Simulation summary

crystal, space group, functional, remark, result, measured
KGaSi2S6, "P1, No. 1", hybrid DFT (HSE06), -, calculated least direct gap 4.49 eV; calculated band gap with spin-orbit coupling 4.40 eV; density 2.51 g/cm³; energy above competing phases 16 meV/atom, -
Au3(BN4O12)(NO2)4(NO3)12, "P-1, No. 2", HSE06+D3, -, calculated least direct gap 3.41 eV; calculated band gap with spin-orbit coupling 3.41 eV; density 2.86 g/cm³; energy above competing phases 40 meV/atom, -
K2NiF4-type strontium orthotitanate, -, hybrid DFT (HSE06), -, calculated least direct gap 3.71 eV; calculated band gap with spin-orbit coupling 3.54 eV, "band gap 3.25 eV (powder, photoelectrochemical photocurrent spectrum)"
Cu2HgSnTe2Se2, C2, hybrid DFT (HSE06), -, calculated least direct gap 0.33 eV; calculated band gap with spin-orbit coupling 0.20 eV, -
Ge3As2P, C2/m, hybrid DFT (HSE06), -, calculated least direct gap 1.11 eV; calculated band gap with spin-orbit coupling 0.98 eV, -
ordered Ag2Te0.5S2.5, "Cm, No. 8", hybrid DFT (HSE06), -, calculated least direct gap 1.33 eV, -
ScMoO4, "Pbcn, No. 60", r2SCAN0, -, calculated least direct gap 2.66 eV; density 5.01 g/cm³, -
stannite Cu2CdSiTe4, -, HSE06+D3, -, calculated least direct gap 1.48 eV; calculated band gap with spin-orbit coupling 1.19 eV; density 6.03 g/cm³; energy above competing phases -12 meV/atom, "density 5.8811 g/cm³ (tetragonal, calculated from X-ray cell)"
ordered CdTe0.5Se0.5, "P-4m2, No. 115", hybrid DFT (HSE06), -, calculated least direct gap 1.36 eV, -
calcium pyroantimonate (Ca2Sb2O7), "Imma, No. 74", hybrid DFT (HSE06), -, calculated least direct gap 4.08 eV, -
Cs3Ca2F7, "I4/mmm, No. 139", hybrid DFT (HSE06), -, calculated least direct gap 8.59 eV, -
CsGaO2, Fd-3m, hybrid DFT (HSE06), -, calculated least direct gap 4.83 eV; calculated band gap with spin-orbit coupling 4.84 eV, -
BST50 (BaSrTi2O6), "P4/mmm, No. 123", hybrid DFT (HSE06), -, calculated least direct gap 3.50 eV, "BaSrTi2O6 (alloy, Pm-3m): smallest direct gap 3.96 eV (film, optical transmittance)"
β-Y2Si2O7, C2/m, r2SCAN0, -, calculated least direct gap 7.70 eV; density 4.06 g/cm³; energy above competing phases -25 meV/atom, "density 4.02 g/cm³ (β, theoretical (X-ray) density)"
Pb4GeTe5, R-3m, hybrid DFT (HSE06), -, calculated least direct gap 0.99 eV, -
CdAs2O6, P-31m, hybrid DFT (HSE06), -, calculated least direct gap 4.64 eV; calculated band gap with spin-orbit coupling 4.20 eV, -
Ga2Si2O7, "P2_1/c, No. 14", DFT (r2SCAN), -, calculated least direct gap 4.61 eV, -
Hg2GeSe4, "I-4, No. 82", hybrid DFT (HSE06), -, calculated least direct gap 1.24 eV; calculated band gap with spin-orbit coupling 1.11 eV, band gap 1.17 eV (low-temperature tetragonal)
corundum-type Mg4Ta2O9, P-3c1, hybrid DFT (HSE06), -, calculated least direct gap 5.97 eV; calculated band gap with spin-orbit coupling 5.91 eV, -
RbNdS2, "R-3m, No. 166", r2SCANh, 4f levels left out, calculated least direct gap 3.67 eV; calculated band gap with spin-orbit coupling 3.13 eV, -
Sc6MoO12, "R-3, No. 148", hybrid DFT (HSE06), -, calculated least direct gap 3.93 eV; calculated band gap with spin-orbit coupling 3.79 eV, -
La3AlO6, "Cmc2_1, No. 36", hybrid DFT (HSE06), -, calculated least direct gap 5.89 eV; calculated band gap with spin-orbit coupling 5.84 eV; density 5.79 g/cm³; energy above competing phases 20 meV/atom, -
Na2HgSiTe4, "I-4, No. 82", hybrid DFT (HSE06), -, calculated least direct gap 2.16 eV; calculated band gap with spin-orbit coupling 1.97 eV, -
SO3, P21/c, hybrid DFT (HSE06), -, calculated least direct gap 7.59 eV, -
wurtzite-derived zinc titanium nitride, -, hybrid DFT (HSE06), -, calculated least direct gap 4.05 eV; density 4.89 g/cm³; energy above competing phases -30 meV/atom, -
InAl2P3, "Cc, No. 9", hybrid DFT (HSE06), -, calculated least direct gap 2.49 eV; calculated band gap with spin-orbit coupling 2.28 eV, -
Sr7YbCu16Si8Se32, "C2, No. 5", DFT (r2SCAN), -, calculated least direct gap 0.47 eV, -
holmium aluminate (HoAlO3), "Pnma, No. 62", hybrid DFT (HSE06), 4f levels left out, calculated least direct gap 7.66 eV; calculated band gap with spin-orbit coupling 7.57 eV, -
CuIn2AsTe2, "I-4m2, No. 119", hybrid DFT (HSE06), -, calculated least direct gap 0.63 eV; calculated band gap with spin-orbit coupling 0.42 eV, -
Cs2PtSb2, "Cmcm, No. 63", hybrid DFT (HSE06), -, calculated least direct gap 1.44 eV; calculated band gap with spin-orbit coupling 1.20 eV, -
HfO2, Pbcn, hybrid DFT (HSE06), -, calculated least direct gap 6.45 eV; calculated band gap with spin-orbit coupling 6.40 eV; density 9.49 g/cm³; energy above competing phases 22 meV/atom, "HfO2 (monoclinic, P21/c): smallest direct gap 5.61 eV (powder, 300 K, diffuse reflectance), band gap 5.7 eV; HfO2 (tetragonal, P42/nmc): density 10 g/cm³"
Sm3ErO6, "Ia-3, No. 206", DFT (r2SCAN), 4f levels left out, calculated least direct gap 4.13 eV, -